AlTa2C MAX phase [P63/mmc]; rev-vdW-DF2; formation energy -0.6 eV per atom
rhombohedral boron carbide [R-3m]; revPBE; formation energy 0.0 eV per atom; vs experiment: formation enthalpy = -17.1 kcal/mol (298 K)
zinc-blende InSb [F-43m]; PBE0; formation energy -0.3 eV per atom; vs experiment: formation enthalpy = -7.44 kcal/mol (298 K)
GaNb4S8 [F-43m]; LAK; formation energy -1.2 eV per atom
K2FeGe3Se8 [P21]; LAK; formation energy -0.6 eV per atom
mullite-type Fe4Bi2O9; r²SCAN+D4; formation energy -1.6 eV per atom
Eu2ZnGe2OS6 [P-421m]; optB86b-vdW; formation energy -1.3 eV per atom
YbPO4 [I41/amd]; DFT (PBE); formation energy -2.7 eV per atom; vs experiment: formation enthalpy = -1937 kJ/mol, or -3.346 eV/atom (powder, 298 K, oxide-melt drop solution calorimetry)
cubic Laves phase Mo2Hf; optB88-vdW; formation energy -0.2 eV per atom; vs experiment: formation enthalpy = -19.2 kJ/mol (powder, high-temperature direct synthesis calorimetry)
lakargiite (calcium zirconate); DFT (r2SCAN); formation energy -3.6 eV per atom; vs experiment: formation enthalpy = -1767 kJ/mol (298 K, Kubaschewski's thermochemical tables)
Bi3(TeO6)(BO3) [P63]; vdW-DF2; formation energy -1.6 eV per atom
3R-silver gallium oxide; LAK; formation energy -1.5 eV per atom
tetragonal zircon BiVO4 [I41/amd]; PBE+D3; formation energy -2.0 eV per atom
Ba3P3O10Cl [Pca21]; DFT (r2SCAN); formation energy -2.9 eV per atom
rock-salt LiCl [Fm-3m]; vdW-DF3-opt2; formation energy -2.0 eV per atom; vs experiment: formation enthalpy = -97.7 kcal/mol (single crystal, 298 K)
La5Ge3 [P63/mcm]; PBE0; formation energy -0.9 eV per atom
Mn2O3 (manganese sesquioxide) [Pbca]; BEEF-vdW, with its ensemble's spread; formation energy -1.7 eV per atom; vs experiment: formation enthalpy = -958 kJ/mol (orthorhombic)
YNiGe3 [Cmmm]; vdW-DF2; formation energy -0.4 eV per atom
rock-salt CsH [Fm-3m]; MACE-MPA-0 (a learned potential that was trained on PBE), at its own relaxed structure and not DFT's; formation energy -0.1 eV per atom; vs experiment: formation enthalpy = -54.19 kJ/mol (powder, 298.15 K, National Bureau of Standards evaluation of thermochemical measurements)
galena (lead(II) sulfide); PBE+D3; formation energy -0.6 eV per atom; vs experiment: formation enthalpy = -100.4 kJ/mol (298 K)
K3Cr2P3S12 [P21/c]; rev-vdW-DF2 (remark: it relaxed far from the starting structure); formation energy -0.7 eV per atom
Pb2Pd [I4/mcm]; BLYP; formation energy -0.2 eV per atom
orthorhombic heptachromium tricarbide; rev-vdW-DF2; formation energy -0.2 eV per atom; vs experiment: formation enthalpy = -149.2 kJ/mol (298 K, adiabatic oxygen combustion calorimetry)
NaSi3BO8 [P-1]; B3LYP; formation energy -2.9 eV per atom